We ran GGA-PBE on tetragonal perovskite lead titanium oxide ((100) plane strained biaxially by -2.4%) and found that its atomic volume is 13.6 Å3/atom. In the lab, unstrained PbTiO3 (P4mm) shows a volume of 12.68 Å³/atom (298 K, diffraction).
When a two-dimensional structure of TaWSe4 (both in-plane lattice constants changed by +2.25%) is calculated with GGA-PBEsol, the DOS within ~0.2 eV of E_F is 0.492 states/eV per atom, the E(ε) − E(0) is 12.74 meV atom⁻¹ and the mean in-plane stress (σ_xx + σ_yy)/2 (negative in compression) is 2.840 N/m.
We ran PW91 on hexagonal CsLaTi2S6 (P-6m2, hexagonal) (at 3 GPa) and found that its calculated E_g is 0.00 eV.
When cubic magnesium dihydride (Pa-3, cubic) is calculated with GGA-PBEsol, the volumetric mass density is 1.599 g cm⁻³, the nearest-neighbor distance averaged over all atoms is 1.956 Å, the unit-cell parameter a is 4.782 Å and the minimum distance from Mg to any other atom is 1.956 Å. When MgH2 (tetragonal, P42/mnm) is measured, the density is 1.45 g/cm³ (298 K).
We ran r²SCAN on orthorhombic strontium selenogallate (Cccm, orthorhombic) ((010) plane strained biaxially by +1.2%) and found that its unit-cell parameter a is 6.369 Å, its lattice parameter b is 10.90 Å, its length of lattice vector c is 11.17 Å, its volumetric mass density is 4.650 g cm⁻³, its nearest-neighbor distance averaged over all atoms is 2.542 Å and its d_min(Ga–first shell) is 2.409 Å.
We ran GGA-PBE on CoFeCr4S8 (F-43m) (remark: not the ground state; doubtful) and found that its DOS within ~0.4 eV of E_F is 0.549 states/eV per atom, its spin polarization P close to the Fermi level is 10.01 % and its maximum site-projected spin moment is 2.517 μB.
When trigonal Sr3ZrTi2O9 (P-3m1, trigonal) ((11-20) plane strained biaxially by -0.75%) is calculated with PET-OMAD-S (machine-learned potential), the E(ε) − E(0) is 1.432 meV atom⁻¹ and the mean in-plane stress σ_∥ (positive = tensile) is -2.485 GPa.
We ran PW91 on 4H-SiC (P63mc) (+1.6% uniaxial strain along [1-100]) and found that its E(ε) − E(0) is 3.742 meV atom⁻¹ and its tension-positive uniaxial stress is 7.263 GPa.
We ran WC on orthorhombic hafnium monosilicide (Cmmm, orthorhombic) and found that its atomic volume is 17.2 Å3/atom. Measurements on HfSi (Pnma) find a volume of 16.97 Å³/atom (diffraction).
When monoclinic TiNi3GeSi3 (Pm, monoclinic) ((001) plane strained biaxially by +4.5%) is calculated with PET-OMat-S (machine-learned potential) (remark: doubtful: it relaxed to a cell whose proportions differ from the given one's by over 8%), the atomic volume is 13.8 Å3/atom.
When trigonal AsAlN2 (P3m1, trigonal) is calculated with optB88-vdW (remark: without LO-TO splitting), the highest phonon wavenumber at q = 0 (without LO–TO splitting) is 809 1/cm.
We ran r²SCAN on a two-dimensional structure of PtSSe (remark: doubtful) and found that its IP is 6.60 eV.
When rhombohedral In2GaAlO6 (R3, rhombohedral) is calculated with PBE+D3(BJ), the calculated direct band gap is 2.066 eV.
When trigonal TaW3N4 (P-3m1, trigonal) is calculated with PET-OMat-S (machine-learned potential), the modulus of rigidity (Hill average) is 205.7 GPa, the aggregate Young's modulus Y (VRH) is 516.9 GPa, the C11 is 627.6 GPa, the C12 is 272.0 GPa, the C13 is 170.5 GPa and the C33 is 698.5 GPa.
When orthorhombic Fe2CoNi (Pmmm, orthorhombic) (+3% (100) biaxial strain, out-of-plane dimension fixed) is calculated with GGA-PBEsol, the nearest-neighbor distance averaged over all atoms is 2.480 Å, the d_min(Ni–first shell) is 2.480 Å and the longest Ni–neighbour distance in the first coordination sphere is 2.572 Å.
We ran PET-OMat-S (machine-learned potential) on rhombohedral ordered HgS0.5Se0.5 (R-3m, rhombohedral) and found that its lowest Γ-point phonon frequency excluding acoustic modes (imaginary reported as negative) is -116.7 1/cm.
When hexagonal MgBeSe2 (P6_3mc, hexagonal) is calculated with HSE06@PBE, the calculated E_g is 3.56 eV.
When ZnHgSeTe (R3m) is calculated with HSE06, the calculated E_g is 0.27 eV.
When La2FeTiO6 (P4/mmm) (at 1.5 GPa) is calculated with AM05, the DOS within ~0.2 eV of E_F is 0.282 states/eV per atom, the spin polarization P close to the Fermi level is -67.59 % and the maximum site-projected spin moment is 3.130 μB.
When W2NbCrN4 (P3m1) is calculated with PET-OMat-S (machine-learned potential), the atomic volume is 10.1 Å3/atom.
When tetragonal TiMoC2 (P4/mmm, tetragonal) (using the TiZrC2 cell parameters) is calculated with r²SCAN, the elastic Debye temperature θ_D is 699.1 K.
When PbFCl-type BaFI (uniaxial [110] strain of -1.5%) is calculated with GGA-PBE (remark: without LO-TO splitting), the highest phonon wavenumber at q = 0 (without LO–TO splitting) is 245 1/cm.
When rhombohedral CsGeCl3 (R3m) (-0.75% biaxial strain in the (0001) plane) is calculated with HSE06@PBE, the calculated E_g is 2.72 eV.
When orthorhombic TaRuO4 (Cmmm, orthorhombic) is calculated with GGA-PBEsol, the DOS within ~0.2 eV of E_F is 0.648 states/eV per atom, the spin polarization P close to the Fermi level is -23.38 % and the maximum site-projected spin moment is 0.301 μB.